Computed values

| compound | space group | system | functional | remark | result | measured |
|---|---|---|---|---|---|---|
| Mg6La2Ge3 | - | (10-10) film, about 7 Å thick (on the ordered crystal's own axes), with Si for the outermost Ge | PBEsol | - | work function 3.75 eV | - |
| orthorhombic Hf3Rh2PdGaAl2 | Amm2, #38 | (010) facet, 18.6 Å film | PBEsol | - | surface energy 2.40 J/m2 | - |
| wurtz-stannite MgCu2SiS4 | - | Ag substitutional on Cu, 1 in 8 | HSE06 | doubtful: it includes the strain energy of another functional's geometry | substitution energy 0.47 eV | - |
| monoclinic PtAg2 | P2/m, #10 | (100) facet, 13.8 Å film | r2SCAN+SOC | - | computed band gap 0.00 eV | - |
| Sc2HfCu | - | (110) film, about 9 Å thick (on the ordered crystal's own axes), with Au for the outermost Cu | HSE06 | - | computed band gap 0.00 eV | - |
| Engel's salt (KMgH9C2O10) | - | neutral O interstitial, 46-atom cell | PBEsol | - | computed widest gap near the Fermi level 3.259 eV; computed gap between filled and empty levels 1.077 eV | - |
| triclinic MgSc2VO6 | P1, #1 | neutral O vacancy defect (site 1 of 6), 30-atom cell, from the pure elements | r2SCAN | - | formation energy 5.37 eV | - |
| CrIr5 | P4/mmm | - | PET-OMat-S (machine-learned potential) | - | formation energy -0.07 eV/atom | - |
| Hf2Pd9Sn | P4/mmm | neutral Hf vacancy, 24-atom cell | r2SCAN | - | mean outward shift of the defect site's first shell of neighbours -0.016 Å; largest shift of a host atom 0.165 Å | - |
| monoclinic ordered PbS0.5Se0.25Te0.25 | C2/m, #12 | (100) facet, 7.0 Å film | LDA | - | computed smallest direct gap 0.492 eV | - |
| Ga2Al3N4P | R3m | neutral N vacancy (site 2 of 4), 30-atom cell, from the pure elements | mBEEF | doubtful: it includes the strain energy of another functional's geometry | formation energy 3.44 eV | - |
| Ta3Zn2N | P4132 | Zr substituting for Ta, 1 in 12 | AM05 | doubtful: it includes the strain energy of another functional's geometry | substitution energy -0.25 eV | - |
| orthorhombic Cu2SiSe3 | Cmc21, #36 | - | HSE06 | - | lattice constant a 11.64 Å; lattice constant b 6.773 Å; lattice constant c 6.403 Å; density 5.161 g/cm³; mean distance to the nearest neighbour 2.314 Å; mean distance from Si to its 4 nearest neighbours 2.304 Å | Cu2SiSe3 (β, monoclinic, Cc): density 5.237 g/cm³ (X-ray density) |
| tetragonal Ba2BiNbO6 | I4/m, #87 | neutral Nb vacancy defect, 40-atom cell | r2SCAN | - | computed widest gap near the Fermi level 0.969 eV | Ba2BiNbO6 (double perovskite, R-3): band gap 2.8 eV (film, 300 K, UV-vis-NIR absorption) |
| In8P5As2Sb | Amm2 | neutral Sb-on-In antisite (site 2 of 4), 32-atom cell, from the pure elements | GAM | doubtful: it includes the strain energy of another functional's geometry | formation energy 1.39 eV | - |
| PtSiS | - | slab cut parallel to the (100) plane, about 9 Å thick, with Te for the outermost S | MS-B86bl | - | electron affinity 4.39 eV | - |
| MgMo2Si2 | P4/mbm | (100) surface, 6.6 Å film | PBEsol | - | density of states within about 0.2 eV of the Fermi level 1.027 states/eV per atom | - |
| YSc2PtGa3Ge2 | Amm2 | neutral Ge vacancy, 36-atom cell | PBEsol | - | density of states within about 0.4 eV of the Fermi level 0.421 states/eV per atom | - |
| wurtz-stannite CZSiS | - | Cd substitutional on Cu, 1 in 8 | HSE06 | - | computed widest gap near the Fermi level 2.253 eV; computed gap between filled and empty levels 0.000 eV | undoped Cu2ZnSiS4 (wurtz-stannite, Pmn21): band gap 2.99 eV (indirect, E perpendicular to c, extrapolated to 0 K) |
| orthorhombic Ca2LaIr | Pnma, #62 | (100) facet, 11.3 Å film | HSE12s | - | density of states within about 0.2 eV of the Fermi level 0.865 states/eV per atom | - |
| MgCd2Zn2S5 | Cm | - | PBEsol | - | mean electron effective mass 0.17 m_e | - |
| rhombohedral InGa6N7 | R3, #146 | neutral N interstitial, 28-atom cell | WC | - | net spin moment of the cell 1.009 μB; largest spin moment on one atom 0.159 μB | - |
| MgZn3Sn2O8 | C2/m | N substituting for O (next to 1 Mg, 2 Sn and 1 Zn), 1 in 16 | r2SCAN | - | substitution energy 4.97 eV | - |
| monoclinic BaMg9Al3 | C2/m, #12 | Cu substitutional on Mg (10-fold site), 1 in 36 | HSE06 | doubtful | substitution energy -0.13 eV | - |